First-principles data

Fe₂Pt₇ (P-31m, trigonal), +1% uniaxial strain along [0001] by MS2 -> theoretical band gap 0.00 eV
Ga₇AlTeSe₇ (P3m1, trigonal) by evGW0@PBEsol -> theoretical band gap 1.61 eV
Cu2AlGaO4 (R-3m) by PBEsol -> theoretical band gap 1.34 eV; vs experimental value: CuAl0.5Ga0.5O2 (alloy, R-3m): band gap 2.84 eV (optical absorption)
WMn2AlB4 (Pmmm) by HSE12s -> theoretical band gap 0.00 eV
InAl₃N₂As₂ (Cmm2, orthorhombic), on the lattice of InGa3N2As2 by vdW-DF2 -> theoretical band gap 0.00 eV
TlGaSSe (P6₃mc, hexagonal), +3.6% uniaxial strain along [11-20] by PBEsol+D3(BJ) -> theoretical band gap 0.20 eV
B19 TiAu martensite, at 7.5 GPa by PBEsol+DMFT -> theoretical band gap 0.00 eV
CoAl3 (P63/mmc) by HSE06 -> theoretical band gap 0.00 eV
Ge₃Sn₄C₃ (R3m, rhombohedral), at 2.5 GPa by r2SCAN -> theoretical band gap 0.00 eV
VIrGe (P-42m) by HSE06 (remark: doubtful) -> theoretical band gap 0.52 eV
AgCuCl₆ (R-3, rhombohedral), at 1.5 GPa by SCAN+rVV10 -> theoretical band gap 0.00 eV
ordered Pd₄Te₀.₅Se₀.₅ (C2, monoclinic), +2% biaxial strain in the (001) plane by PBEsol+DMFT -> theoretical band gap 0.00 eV